Relaxed structures from a DFT study of interstitial Pt in Si2CN4 (Aea2)

They can include metastable forms and reference structures, such as a clean host or a free molecule. Learned potentials proposed many of the starting structures, and made any amorphous part.

A periodic cell (12 C, 48 N, 1 Pt and 24 Si atoms, charge +3, net moment 1 μB), relaxed in DD-RSH-CAM with forces of up to 0.11 eV/Å left:
85
Lattice="10.9346 0 0 5.4673 -6.963 -7.2743 5.4673 6.963 -7.2743" pbc="T T T"
C 16.398 0.012 -14.359
C 10.935 0.008 -14.29
C 19.089 -0.068 -11.877
C 13.644 0.108 -11.888
N 18.893 1.11 -11.886
N 13.536 1.288 -11.886
N 19.283 -1.249 -11.823
N 13.745 -1.084 -11.842
Si 7.617 -4.213 -9.697
Si 10.376 -2.862 -9.709
Si 15.874 -2.771 -9.658
Si 11.456 2.78 -9.692
Si 16.918 2.814 -9.671
Si 8.727 4.109 -9.69
Si 14.197 4.108 -9.652
Si 13.152 -4.07 -9.648
C 10.937 -0.048 -9.562
N 10.737 -1.228 -9.548
N 11.134 1.128 -9.537
N 16.218 -1.158 -9.379
C 16.376 0.021 -9.427
N 16.54 1.201 -9.412
N 8.877 -3.26 -8.958
N 11.632 -3.798 -8.942
N 17.07 -3.776 -8.932
N 14.363 -3.176 -8.898
N 7.509 3.144 -8.922
N 12.957 3.188 -8.922
N 10.224 3.72 -8.936
N 15.706 3.797 -8.921
Si 11.456 -4.152 -7.255
Si 5.984 -4.143 -7.258
Si 8.731 -2.852 -7.314
Si 7.681 2.883 -7.257
Si 10.406 4.172 -7.295
Si 14.177 -2.806 -7.222
N 8.426 -1.112 -7.236
Si 13.102 2.793 -7.248
Si 15.84 4.172 -7.248
C 8.285 0.034 -7.08
N 10.79 5.793 -7.099
N 5.689 -5.783 -7.003
N 11.08 -5.769 -7.04
N 13.832 -1.185 -6.966
C 13.613 -0.014 -7.01
N 13.386 1.155 -6.989
N 16.175 5.799 -6.993
N 8.176 1.236 -6.744
N 12.959 -3.794 -6.5
N 7.48 -3.674 -6.502
N 10.227 -3.166 -6.515
N 15.694 -3.193 -6.497
N 6.153 3.194 -6.518
N 11.588 3.196 -6.505
N 14.341 3.736 -6.505
N 8.885 3.857 -6.508
Si 5.975 2.836 -4.872
Si 11.347 2.859 -4.851
Si 8.749 4.322 -4.864
Si 13.127 -4.206 -4.835
Si 7.668 -4.059 -4.84
Si 4.906 -2.863 -4.838
Si 10.415 -2.838 -4.84
Si 14.124 4.084 -4.839
N 10.772 -1.124 -4.661
C 5.704 -0.043 -4.667
C 10.696 0.042 -4.696
N 6.241 1.094 -4.659
Pt 8.305 1.198 -4.685
N 10.45 1.269 -4.692
N 5.282 -1.126 -4.642
N 11.628 -3.756 -4.07
N 6.173 -3.708 -4.068
N 3.423 -3.235 -4.085
N 8.889 -3.084 -4.074
N 12.889 3.082 -4.109
N 7.524 3.255 -4.103
N 4.709 3.623 -4.085
N 10.206 3.879 -4.072
N 8.192 1.208 -2.633
C 8.274 0.009 -2.293
N 2.915 -1.224 -2.197
C 2.691 -0.054 -2.21
N 2.463 1.116 -2.195
N 8.382 -1.138 -2.124

A periodic cell (12 C, 48 N, 1 Pt and 24 Si atoms, charge +2), relaxed in DD-RSH-CAM with forces of up to 0.17 eV/Å left:
85
Lattice="10.9346 0 0 5.4673 -6.963 -7.2743 5.4673 6.963 -7.2743" pbc="T T T"
C 16.404 -0.011 -14.363
C 10.923 0.011 -14.27
N 13.947 -1.007 -11.966
C 19.083 -0.079 -11.867
C 13.736 0.161 -11.921
N 18.906 1.103 -11.872
N 19.258 -1.262 -11.819
N 13.542 1.331 -11.836
Si 7.609 -4.227 -9.691
Si 13.136 -4.022 -9.7
Si 10.375 -2.874 -9.709
Si 15.864 -2.793 -9.654
Si 11.457 2.788 -9.694
Si 16.9 2.806 -9.658
Si 8.715 4.09 -9.676
N 10.716 -1.225 -9.561
C 10.94 -0.05 -9.574
N 11.16 1.125 -9.552
Si 14.194 4.165 -9.648
N 16.231 -1.173 -9.395
C 16.365 0.01 -9.427
N 16.504 1.194 -9.399
N 8.875 -3.287 -8.957
N 11.625 -3.804 -8.927
N 17.065 -3.787 -8.919
N 14.359 -3.181 -8.884
N 7.498 3.124 -8.916
N 12.951 3.222 -8.923
N 10.21 3.696 -8.925
N 15.7 3.808 -8.913
Si 8.728 -2.865 -7.314
N 8.429 -1.148 -7.279
Si 13.101 2.803 -7.255
Si 10.39 4.149 -7.282
Si 11.452 -4.168 -7.25
Si 5.976 -4.137 -7.242
Si 14.169 -2.812 -7.217
Si 7.677 2.852 -7.243
Si 15.84 4.166 -7.235
C 8.289 -0.002 -7.103
N 10.795 5.772 -7.122
N 5.664 -5.777 -6.982
N 11.089 -5.792 -7.029
N 13.799 -1.189 -6.967
C 13.607 -0.014 -7.025
N 13.405 1.16 -7.025
N 5.242 5.799 -6.971
N 8.182 1.199 -6.796
N 12.955 -3.802 -6.49
N 7.474 -3.679 -6.492
N 10.218 -3.193 -6.507
N 15.689 -3.177 -6.485
N 6.151 3.192 -6.507
N 11.585 3.182 -6.505
N 14.332 3.74 -6.5
N 8.873 3.837 -6.497
Si 11.326 2.828 -4.851
Si 13.124 -4.211 -4.827
Si 7.67 -4.03 -4.822
Si 4.899 -2.819 -4.827
Si 10.423 -2.838 -4.836
Si 6.016 2.882 -4.838
Si 14.11 4.062 -4.83
Si 8.72 4.315 -4.844
N 10.857 -1.159 -4.681
C 5.716 -0.008 -4.67
C 10.726 0.006 -4.723
N 6.265 1.115 -4.674
Pt 8.348 1.112 -4.74
N 10.484 1.226 -4.73
N 5.267 -1.088 -4.64
N 11.622 -3.783 -4.059
N 6.164 -3.678 -4.063
N 3.413 -3.228 -4.076
N 8.892 -3.052 -4.068
N 12.87 3.062 -4.102
N 4.68 3.607 -4.078
N 10.186 3.839 -4.059
N 7.423 3.486 -4.037
N 8.199 1.241 -2.671
C 8.285 0.051 -2.328
N 2.903 -1.242 -2.17
C 2.675 -0.073 -2.197
N 2.441 1.095 -2.193
N 8.398 -1.095 -2.101

A periodic cell (12 C, 48 N, 1 Pt and 24 Si atoms, charge +1, net moment 1 μB), relaxed in DD-RSH-CAM with forces of up to 0.14 eV/Å left:
85
Lattice="10.9346 0 0 5.4673 -6.963 -7.2743 5.4673 6.963 -7.2743" pbc="T T T"
C 16.404 -0.001 -14.362
C 10.926 0.008 -14.295
N 13.941 -1.052 -11.946
C 19.092 -0.05 -11.891
C 13.723 0.117 -11.918
N 18.911 1.129 -11.89
N 19.271 -1.229 -11.85
N 13.516 1.288 -11.849
Si 7.633 -4.201 -9.692
Si 13.132 -4.061 -9.696
Si 10.379 -2.851 -9.7
Si 15.869 -2.809 -9.666
Si 11.457 2.802 -9.694
Si 16.905 2.804 -9.666
Si 8.713 4.104 -9.681
Si 14.189 4.171 -9.656
N 10.716 -1.205 -9.514
C 10.933 -0.03 -9.541
N 11.148 1.144 -9.53
N 16.216 -1.18 -9.419
C 16.372 0 -9.438
N 16.531 1.182 -9.402
N 11.622 -3.788 -8.926
N 17.082 -3.781 -8.92
N 8.888 -3.275 -8.942
N 14.363 -3.192 -8.902
N 7.493 3.146 -8.921
N 12.954 3.215 -8.928
N 10.212 3.717 -8.927
N 15.696 3.79 -8.92
Si 11.447 -4.15 -7.252
Si 8.721 -2.849 -7.298
N 8.395 -1.165 -7.27
Si 13.11 2.809 -7.261
Si 10.394 4.153 -7.278
Si 5.973 -4.135 -7.244
Si 14.17 -2.817 -7.237
Si 7.675 2.843 -7.249
Si 15.85 4.158 -7.246
C 8.258 -0.007 -7.111
N 10.785 5.782 -7.109
N 5.663 -5.78 -7.002
N 11.095 -5.782 -7.036
N 13.81 -1.186 -7.017
C 13.621 -0.01 -7.049
N 13.426 1.166 -7.034
N 16.186 5.796 -6.998
N 8.141 1.194 -6.895
N 12.948 -3.78 -6.488
N 7.476 -3.708 -6.494
N 10.216 -3.187 -6.503
N 15.68 -3.183 -6.489
N 6.156 3.195 -6.51
N 11.602 3.197 -6.507
N 14.342 3.748 -6.505
N 8.88 3.824 -6.505
Si 13.115 -4.191 -4.825
Si 7.666 -4.056 -4.822
Si 4.898 -2.802 -4.825
Si 10.419 -2.818 -4.832
Pt 8.374 1.071 -4.769
Si 11.39 2.829 -4.846
Si 5.993 2.868 -4.838
Si 14.14 4.099 -4.836
Si 8.725 4.261 -4.844
C 10.886 -0.005 -4.676
N 10.808 1.207 -4.665
N 10.909 -1.19 -4.648
N 5.172 -1.116 -4.619
C 5.517 0.018 -4.636
N 5.931 1.158 -4.618
N 11.608 -3.796 -4.066
N 6.158 -3.697 -4.069
N 3.409 -3.232 -4.076
N 8.891 -3.085 -4.07
N 12.913 3.123 -4.091
N 4.706 3.695 -4.08
N 10.205 3.811 -4.067
N 7.43 3.426 -4.041
N 8.136 1.217 -2.559
C 8.251 0.029 -2.302
N 2.905 -1.224 -2.171
C 2.685 -0.054 -2.208
N 2.46 1.116 -2.21
N 8.387 -1.127 -2.084

A periodic cell (12 C, 48 N, 1 Pt and 24 Si atoms), relaxed in DD-RSH-CAM with forces of up to 0.27 eV/Å left:
85
Lattice="10.9346 0 0 5.4673 -6.963 -7.2743 5.4673 6.963 -7.2743" pbc="T T T"
C 10.928 0.008 -14.336
C 16.363 0.036 -14.333
N 13.86 -1.156 -11.903
N 19.324 -1.171 -11.886
C 13.677 0.022 -11.904
C 19.152 0.007 -11.919
N 13.494 1.199 -11.865
N 18.984 1.186 -11.909
Si 7.661 -4.162 -9.69
Si 13.133 -4.134 -9.671
Si 10.398 -2.813 -9.683
Si 15.868 -2.811 -9.669
Si 11.471 2.821 -9.676
Si 16.922 2.805 -9.683
Si 8.735 4.15 -9.678
Si 14.2 4.167 -9.679
N 10.692 -1.165 -9.452
C 10.915 0.006 -9.482
N 11.133 1.178 -9.474
N 16.193 -1.171 -9.438
C 16.4 0 -9.44
N 16.612 1.173 -9.388
N 11.636 -3.731 -8.917
N 17.105 -3.749 -8.915
N 8.915 -3.262 -8.929
N 14.367 -3.2 -8.91
N 7.495 3.204 -8.931
N 12.974 3.213 -8.924
N 10.236 3.758 -8.916
N 15.702 3.764 -8.926
Si 11.45 -4.11 -7.251
Si 8.711 -2.846 -7.284
N 8.173 -1.222 -7.283
Si 13.137 2.835 -7.254
Si 7.643 2.851 -7.271
Si 10.41 4.168 -7.255
Si 15.863 4.157 -7.26
Si 5.992 -4.141 -7.249
Si 14.192 -2.801 -7.247
C 8.108 -0.05 -7.146
C 13.655 0.016 -7.056
N 10.712 5.82 -7.051
N 5.658 -5.78 -7.031
N 11.075 -5.747 -7.028
N 13.859 -1.158 -7.046
N 7.957 1.159 -7.005
N 13.454 1.191 -7.03
N 16.197 5.796 -7.048
N 7.501 -3.768 -6.491
N 12.954 -3.738 -6.491
N 15.697 -3.195 -6.493
N 10.225 -3.132 -6.502
N 6.163 3.221 -6.496
N 11.655 3.255 -6.482
N 8.889 3.774 -6.502
N 14.374 3.764 -6.496
Pt 9.552 1.154 -5.643
Si 7.677 -4.126 -4.82
Si 13.132 -4.146 -4.83
Si 4.93 -2.809 -4.826
Si 10.43 -2.788 -4.813
Si 5.996 2.831 -4.825
Si 11.466 2.821 -4.819
Si 8.734 4.163 -4.819
Si 14.197 4.154 -4.831
C 10.849 -0.039 -4.662
N 5.272 -1.165 -4.616
C 5.467 0.011 -4.635
N 5.663 1.187 -4.618
N 10.982 -1.239 -4.459
N 11.21 1.155 -4.475
N 11.61 -3.831 -4.083
N 6.169 -3.743 -4.067
N 3.427 -3.2 -4.067
N 8.904 -3.164 -4.076
N 7.491 3.239 -4.059
N 12.971 3.218 -4.07
N 4.767 3.772 -4.075
N 10.244 3.794 -4.064
N 2.945 -1.181 -2.151
N 8.394 -1.161 -2.168
C 2.717 -0.013 -2.204
C 8.192 0.014 -2.196
N 2.495 1.156 -2.207
N 7.984 1.187 -2.176

A periodic cell (12 C, 48 N, 1 Pt and 24 Si atoms, charge -1, net moment 1 μB), relaxed in DD-RSH-CAM:
85
Lattice="10.9346 0 0 5.4673 -6.963 -7.2743 5.4673 6.963 -7.2743" pbc="T T T"
C 10.888 -0.007 -14.349
C 16.371 0.009 -14.318
N 13.903 -1.184 -11.924
N 19.352 -1.179 -11.892
C 13.664 -0.019 -11.886
C 19.137 -0.007 -11.913
N 18.915 1.165 -11.906
N 13.444 1.151 -11.818
N 11.084 -1.224 -9.81
Si 7.698 -4.104 -9.662
Si 13.121 -4.137 -9.671
Si 10.439 -2.771 -9.702
Si 15.868 -2.829 -9.677
Si 11.472 2.804 -9.688
Si 16.927 2.812 -9.675
Si 8.716 4.147 -9.671
Si 14.197 4.15 -9.685
N 16.206 -1.184 -9.491
C 16.394 -0.007 -9.494
N 11.293 1.154 -9.517
N 16.574 1.171 -9.466
C 10.887 -0.057 -9.422
N 11.617 -3.778 -8.912
N 17.106 -3.76 -8.915
N 14.364 -3.206 -8.912
N 8.906 -3.111 -8.913
N 7.489 3.194 -8.908
N 12.96 3.248 -8.913
N 10.24 3.789 -8.939
N 15.696 3.754 -8.921
Pt 9.62 0.702 -8.167
Si 5.985 -4.161 -7.251
Si 13.131 2.832 -7.261
Si 10.389 4.141 -7.26
Si 15.871 4.133 -7.252
Si 11.434 -4.131 -7.248
Si 8.664 -2.776 -7.22
Si 14.188 -2.812 -7.248
Si 7.665 2.747 -7.236
N 5.553 -5.786 -7.068
C 8.241 -0.09 -7.081
C 13.663 0.01 -7.067
N 13.486 1.189 -7.053
N 11.091 -5.775 -6.998
N 13.849 -1.168 -7.035
N 10.716 5.795 -7.048
N 16.214 5.774 -7.048
N 8.007 -1.282 -6.763
N 7.869 1.121 -6.85
N 7.51 -3.881 -6.513
N 12.949 -3.752 -6.492
N 10.21 -3.168 -6.499
N 15.695 -3.198 -6.492
N 6.159 3.203 -6.49
N 11.635 3.221 -6.489
N 8.893 3.739 -6.498
N 14.362 3.763 -6.497
Si 7.659 -4.176 -4.83
Si 13.123 -4.151 -4.828
Si 4.924 -2.817 -4.822
Si 10.385 -2.815 -4.829
Si 5.99 2.801 -4.83
Si 11.464 2.816 -4.826
Si 8.723 4.128 -4.834
Si 14.2 4.133 -4.827
N 5.192 -1.173 -4.569
N 10.723 -1.176 -4.58
C 5.45 -0.011 -4.618
C 10.937 -0.004 -4.625
N 5.686 1.154 -4.611
N 11.162 1.167 -4.616
N 11.621 -3.761 -4.07
N 6.166 -3.744 -4.081
N 3.419 -3.217 -4.064
N 8.892 -3.225 -4.071
N 7.487 3.206 -4.064
N 12.956 3.217 -4.06
N 4.736 3.694 -4.068
N 10.222 3.734 -4.064
N 2.88 -1.165 -2.194
N 8.429 -1.16 -2.216
C 2.742 0.022 -2.206
C 8.213 0.011 -2.22
N 2.601 1.209 -2.18
N 8.001 1.183 -2.181

A periodic cell (12 C, 48 N, 1 Pt and 24 Si atoms, charge -2), relaxed in DD-RSH-CAM with forces of up to 0.13 eV/Å left:
85
Lattice="10.9346 0 0 5.4673 -6.963 -7.2743 5.4673 6.963 -7.2743" pbc="T T T"
C 11.322 -0.021 -14.342
C 16.441 -0.041 -14.327
C 13.512 0.036 -12.456
N 13.782 -1.172 -12.058
N 19.301 -1.162 -11.875
C 19.152 0.021 -11.894
N 13.449 1.137 -11.831
N 18.983 1.202 -11.849
Si 7.671 -4.205 -9.666
Si 13.151 -4.144 -9.693
Si 10.408 -2.83 -9.677
Si 15.875 -2.817 -9.69
Si 11.474 2.811 -9.695
Si 16.926 2.827 -9.674
Si 14.201 4.134 -9.701
Si 8.715 4.211 -9.634
N 16.193 -1.166 -9.472
C 10.948 -0.01 -9.477
C 16.37 0.011 -9.5
N 16.558 1.188 -9.476
N 10.766 -1.189 -9.449
N 11.114 1.17 -9.445
N 11.645 -3.777 -8.919
N 17.103 -3.739 -8.93
N 8.912 -3.217 -8.926
N 14.372 -3.203 -8.921
N 7.511 3.159 -8.933
N 12.972 3.204 -8.92
N 10.246 3.752 -8.929
N 15.702 3.779 -8.927
Si 5.984 -4.2 -7.26
Si 11.496 -4.175 -7.252
Si 8.736 -2.856 -7.26
Si 14.219 -2.824 -7.251
Si 7.653 2.784 -7.264
Si 13.172 2.827 -7.255
Si 10.413 4.092 -7.261
Si 15.893 4.256 -7.256
N 5.505 -5.764 -7.058
C 8.188 -0.037 -7.069
C 13.675 -0.002 -7.07
N 7.883 1.115 -7.056
N 13.51 1.178 -7.052
N 16.084 5.873 -7.072
Pt 7.838 6.401 -7.077
N 11.234 -5.841 -7.049
N 8.492 -1.189 -7.042
N 13.835 -1.183 -7.047
N 10.715 5.755 -7.018
N 12.984 -3.759 -6.482
N 7.492 -3.743 -6.509
N 10.247 -3.254 -6.504
N 15.718 -3.166 -6.491
N 6.171 3.227 -6.505
N 11.664 3.192 -6.496
N 8.945 3.623 -6.498
N 14.386 3.768 -6.49
Si 7.67 -4.225 -4.857
Si 8.71 4.196 -4.865
Si 13.161 -4.119 -4.804
Si 4.947 -2.8 -4.822
Si 10.396 -2.84 -4.839
Si 6.002 2.846 -4.844
Si 11.466 2.822 -4.823
Si 14.196 4.155 -4.827
N 10.742 -1.187 -4.656
C 10.928 -0.008 -4.66
N 5.299 -1.156 -4.59
C 5.467 0.024 -4.628
N 5.646 1.202 -4.633
N 11.102 1.172 -4.643
N 6.173 -3.751 -4.075
N 11.639 -3.755 -4.069
N 8.899 -3.226 -4.088
N 3.43 -3.138 -4.051
N 7.504 3.207 -4.077
N 12.965 3.212 -4.067
N 4.771 3.773 -4.072
N 10.225 3.771 -4.086
N 8.348 -1.186 -2.257
N 2.54 1.136 -2.302
C 8.198 -0.005 -2.245
N 8.024 1.175 -2.219
N 2.87 -1.186 -1.936
C 2.61 0.051 -1.687

A periodic cell (12 C, 48 N, 1 Pt and 24 Si atoms, charge -3, net moment 1 μB), relaxed in DD-RSH-CAM with forces of up to 0.15 eV/Å left:
85
Lattice="10.9346 0 0 5.4673 -6.963 -7.2743 5.4673 6.963 -7.2743" pbc="T T T"
C 16.427 -0.013 -14.376
C 11.073 -0.029 -13.961
Pt 11.375 -0.38 -11.951
N 19.42 -1.177 -11.91
N 14.067 -1.068 -11.922
C 13.311 -0.011 -11.935
C 19.154 -0.012 -11.927
N 18.883 1.148 -11.905
N 13.728 1.209 -11.915
C 11.074 -0.054 -9.914
Si 7.68 -4.135 -9.685
Si 13.144 -4.136 -9.711
Si 10.432 -2.754 -9.681
Si 15.882 -2.828 -9.691
Si 11.471 2.686 -9.711
Si 16.925 2.82 -9.682
Si 8.757 4.124 -9.695
Si 14.186 4.132 -9.697
N 16.219 -1.179 -9.452
C 16.416 -0.006 -9.492
N 16.644 1.165 -9.465
N 11.149 1.111 -9.359
N 10.719 -1.168 -9.343
N 10.249 3.723 -8.951
N 11.642 -3.788 -8.94
N 17.123 -3.744 -8.934
N 8.917 -3.216 -8.928
N 14.375 -3.211 -8.93
N 7.502 3.215 -8.935
N 12.966 3.194 -8.931
N 15.687 3.736 -8.938
Si 6.008 -4.234 -7.258
Si 11.465 -4.15 -7.279
Si 8.729 -2.816 -7.267
Si 14.217 -2.84 -7.263
Si 7.681 2.844 -7.259
Si 13.143 2.804 -7.278
Si 10.414 4.124 -7.292
Si 15.88 4.229 -7.273
N 5.65 -5.819 -7.194
N 16.103 5.848 -7.24
N 11.137 -5.797 -7.054
C 8.218 0.016 -7.078
C 13.669 -0.019 -7.066
N 8.022 1.193 -7.061
N 10.812 5.769 -7.139
N 8.39 -1.162 -7.037
N 13.86 -1.196 -7.041
N 13.499 1.16 -7.026
N 12.97 -3.774 -6.507
N 7.506 -3.739 -6.512
N 10.243 -3.207 -6.51
N 15.712 -3.214 -6.512
N 6.17 3.214 -6.518
N 11.643 3.201 -6.505
N 14.374 3.735 -6.51
N 8.915 3.782 -6.513
Si 6.024 2.831 -4.851
Si 7.702 -4.221 -4.85
Si 13.134 -4.156 -4.841
Si 4.964 -2.852 -4.846
Si 10.393 -2.828 -4.842
Si 11.456 2.832 -4.84
Si 14.224 4.112 -4.849
Si 8.727 4.283 -4.839
C 5.49 -0.012 -4.669
C 10.959 -0.003 -4.658
N 5.746 1.154 -4.662
N 5.231 -1.177 -4.641
N 10.785 -1.182 -4.646
N 11.143 1.175 -4.631
N 6.189 -3.759 -4.088
N 11.637 -3.758 -4.079
N 3.44 -3.227 -4.091
N 8.893 -3.158 -4.094
N 7.515 3.231 -4.094
N 12.963 3.219 -4.083
N 4.753 3.68 -4.065
N 10.232 3.753 -4.079
C 2.754 -0.007 -2.256
N 2.566 1.169 -2.272
N 2.963 -1.183 -2.228
N 8.347 -1.183 -2.22
C 8.202 -0.002 -2.242
N 8.031 1.179 -2.247

A periodic cell (12 C, 48 N, 1 Pt and 24 Si atoms, charge -4), relaxed in DD-RSH-CAM with forces of up to 0.17 eV/Å left:
85
Lattice="10.9346 0 0 5.4673 -6.963 -7.2743 5.4673 6.963 -7.2743" pbc="T T T"
C 16.323 -0.06 -14.413
C 10.893 0.077 -14.333
N 14.012 -1.12 -11.896
C 13.709 0.026 -11.948
C 19.194 0.048 -11.864
N 13.395 1.172 -11.938
N 19.4 -1.128 -11.841
N 19.02 1.227 -11.818
Si 14.047 4.296 -9.755
Si 13.094 -4.254 -9.742
Si 7.64 -4.184 -9.68
Si 10.418 -2.834 -9.669
Si 15.831 -2.812 -9.679
Si 11.421 2.88 -9.667
Si 16.879 2.901 -9.664
Si 8.666 4.269 -9.689
N 10.752 -1.154 -9.494
N 16.088 -1.121 -9.508
C 10.904 0.031 -9.472
C 16.294 0.057 -9.505
N 16.49 1.236 -9.466
N 11.055 1.215 -9.408
N 11.647 -3.74 -8.887
N 17.104 -3.643 -8.896
N 14.361 -3.288 -8.913
N 8.885 -3.166 -8.937
N 7.476 3.202 -8.924
N 12.945 3.212 -8.915
N 10.205 3.859 -8.911
N 15.631 3.882 -8.943
Si 8.754 -2.813 -7.262
Si 14.208 -2.814 -7.257
Si 13.136 2.841 -7.259
Si 7.66 2.864 -7.256
Si 15.851 4.2 -7.261
Si 11.49 -4.241 -7.224
Si 5.976 -4.05 -7.241
N 13.814 -1.158 -7.158
Si 10.465 4.241 -7.228
N 8.439 -1.144 -7.061
C 8.221 0.03 -7.06
C 13.698 0.026 -7.106
N 5.583 -5.702 -7.039
N 8.019 1.205 -7.038
N 13.57 1.211 -7.045
N 16.195 5.856 -7.009
N 11.33 -5.84 -6.784
N 11.122 5.713 -6.743
N 7.493 -3.711 -6.49
N 12.991 -3.718 -6.467
N 10.251 -3.209 -6.504
N 15.728 -3.069 -6.463
N 11.61 3.109 -6.519
N 6.143 3.222 -6.498
N 8.908 3.807 -6.51
N 14.35 3.813 -6.49
Si 7.651 -4.134 -4.827
Si 13.192 -4.086 -4.807
Si 10.403 -2.839 -4.838
Si 6.022 2.748 -4.794
Si 11.473 2.809 -4.84
Si 8.753 4.181 -4.842
Si 14.204 4.171 -4.811
Si 5.026 -2.622 -4.746
N 10.672 -1.176 -4.642
C 10.904 -0.007 -4.637
N 11.116 1.165 -4.635
N 5.826 1.154 -4.5
N 5.55 -1.127 -4.386
N 6.15 -3.81 -4.075
N 11.662 -3.724 -4.058
N 8.931 -3.28 -4.08
N 3.484 -3.144 -4.066
N 12.949 3.26 -4.075
N 7.492 3.354 -4.08
N 4.765 3.747 -4.064
N 10.239 3.745 -4.072
C 6.141 -0.016 -4.034
C 7.388 -0.051 -2.944
N 7.88 -1.214 -2.643
N 7.826 1.078 -2.463
N 2.486 -1.193 -2.436
N 2.233 1.15 -2.313
C 2.786 -0.018 -2.055
Pt 4.077 0.751 -0.931

A periodic cell (12 C, 48 N, 1 Pt and 24 Si atoms, charge +4), relaxed in DD-RSH-CAM with forces of up to 0.13 eV/Å left:
85
Lattice="10.9346 0 0 5.4673 -6.963 -7.2743 5.4673 6.963 -7.2743" pbc="T T T"
C 16.394 0.025 -14.356
C 10.935 0.012 -14.306
C 19.096 -0.054 -11.878
C 13.552 0.037 -11.862
N 18.886 1.12 -11.892
N 13.478 1.215 -11.891
N 13.617 -1.167 -11.789
N 19.304 -1.233 -11.82
Si 7.622 -4.204 -9.699
Si 10.379 -2.851 -9.701
Si 15.886 -2.749 -9.657
Si 11.455 2.773 -9.687
Si 16.928 2.827 -9.68
Si 8.737 4.124 -9.699
Si 14.2 4.061 -9.664
Si 13.166 -4.09 -9.603
N 10.744 -1.227 -9.532
C 10.935 -0.046 -9.544
N 11.123 1.13 -9.515
N 16.22 -1.14 -9.379
C 16.385 0.038 -9.432
N 16.553 1.217 -9.421
N 11.64 -3.797 -8.953
N 8.879 -3.245 -8.957
N 17.074 -3.765 -8.94
N 14.367 -3.161 -8.907
N 7.517 3.16 -8.93
N 12.96 3.173 -8.919
N 10.235 3.735 -8.945
N 15.709 3.8 -8.93
Si 5.989 -4.146 -7.271
Si 11.458 -4.142 -7.255
Si 8.73 -2.857 -7.311
Si 7.682 2.903 -7.271
Si 10.421 4.185 -7.307
Si 15.839 4.184 -7.26
Si 14.188 -2.792 -7.22
N 8.41 -1.098 -7.188
Si 13.109 2.791 -7.242
C 8.27 0.05 -7.05
N 10.781 5.807 -7.087
N 5.686 -5.78 -7.022
N 11.08 -5.756 -7.044
N 13.856 -1.176 -6.953
C 13.622 -0.008 -6.994
N 13.382 1.158 -6.966
N 16.176 5.803 -7.005
N 8.16 1.257 -6.712
N 12.966 -3.787 -6.515
N 7.489 -3.696 -6.504
N 15.703 -3.196 -6.505
N 10.231 -3.149 -6.52
N 6.155 3.2 -6.525
N 11.596 3.209 -6.509
N 14.352 3.739 -6.506
N 8.897 3.857 -6.52
Si 5.933 2.809 -4.903
Si 11.371 2.89 -4.856
Si 8.793 4.328 -4.891
Si 13.131 -4.197 -4.848
Si 7.662 -4.105 -4.848
Si 4.912 -2.899 -4.844
Si 10.406 -2.847 -4.844
Si 14.135 4.107 -4.846
C 5.72 -0.066 -4.661
C 10.652 0.073 -4.678
N 10.428 1.31 -4.668
N 5.314 -1.149 -4.638
N 10.672 -1.095 -4.647
N 6.239 1.089 -4.648
Pt 8.284 1.241 -4.646
N 7.598 3.086 -4.153
N 6.176 -3.735 -4.07
N 11.639 -3.73 -4.076
N 3.427 -3.233 -4.091
N 8.889 -3.136 -4.082
N 12.906 3.101 -4.11
N 4.731 3.637 -4.083
N 10.225 3.903 -4.076
N 8.201 1.202 -2.615
C 8.274 -0.01 -2.292
N 2.93 -1.21 -2.211
N 8.373 -1.16 -2.175
C 2.701 -0.041 -2.218
N 2.468 1.128 -2.2

A periodic cell (12 C, 48 N and 24 Si atoms), relaxed in DD-RSH-CAM with forces of up to 0.14 eV/Å left:
84
Lattice="10.9346 0 0 5.4673 -6.963 -7.2743 5.4673 6.963 -7.2743" pbc="T T T"
C 10.932 -0.014 -14.325
C 16.387 -0.006 -14.33
N 13.813 -1.192 -11.867
N 19.33 -1.191 -11.874
C 13.663 -0.009 -11.907
C 19.125 -0.017 -11.906
N 13.514 1.174 -11.906
N 18.918 1.157 -11.898
Si 7.657 -4.156 -9.676
Si 13.128 -4.157 -9.67
Si 10.394 -2.837 -9.675
Si 15.861 -2.823 -9.671
Si 11.459 2.798 -9.674
Si 16.92 2.812 -9.676
Si 8.727 4.134 -9.676
Si 14.188 4.141 -9.672
N 10.729 -1.195 -9.462
C 10.927 -0.02 -9.481
C 16.392 -0.006 -9.476
N 11.124 1.156 -9.459
N 16.578 1.171 -9.463
N 16.206 -1.183 -9.449
N 11.625 -3.773 -8.912
N 17.09 -3.77 -8.914
N 8.891 -3.219 -8.914
N 14.357 -3.209 -8.917
N 7.488 3.201 -8.917
N 12.962 3.188 -8.918
N 10.229 3.742 -8.918
N 15.691 3.752 -8.913
Si 8.72 -2.82 -7.251
Si 7.663 2.814 -7.251
Si 10.393 4.137 -7.252
Si 5.988 -4.158 -7.248
Si 11.452 -4.153 -7.245
Si 14.191 -2.829 -7.249
Si 13.123 2.805 -7.249
Si 15.86 4.134 -7.246
C 8.194 -0.002 -7.061
N 5.676 -5.804 -7.031
N 11.1 -5.791 -7.025
N 8.382 -1.179 -7.045
N 13.87 -1.185 -7.023
C 13.658 -0.013 -7.048
N 8.006 1.174 -7.037
N 13.446 1.16 -7.032
N 10.738 5.779 -7.046
N 16.188 5.776 -7.027
N 7.489 -3.761 -6.493
N 12.957 -3.767 -6.491
N 10.224 -3.204 -6.491
N 15.69 -3.222 -6.486
N 6.159 3.193 -6.491
N 11.622 3.197 -6.49
N 14.357 3.742 -6.492
N 8.889 3.76 -6.49
Si 7.67 -4.154 -4.83
Si 13.126 -4.16 -4.826
Si 4.932 -2.836 -4.821
Si 10.395 -2.819 -4.823
Si 5.988 2.8 -4.825
Si 11.448 2.816 -4.824
Si 8.713 4.137 -4.822
Si 14.189 4.129 -4.826
N 5.273 -1.197 -4.61
N 10.738 -1.178 -4.609
C 5.463 -0.02 -4.634
C 10.918 0 -4.627
N 5.653 1.156 -4.617
N 11.095 1.178 -4.604
N 6.165 -3.782 -4.068
N 11.625 -3.764 -4.067
N 3.428 -3.226 -4.066
N 8.89 -3.204 -4.066
N 7.492 3.182 -4.065
N 12.953 3.194 -4.068
N 4.756 3.741 -4.067
N 10.221 3.764 -4.066
N 2.935 -1.184 -2.193
N 8.373 -1.187 -2.173
C 2.726 -0.011 -2.21
C 8.189 -0.01 -2.195
N 2.516 1.162 -2.188
N 8.004 1.168 -2.174
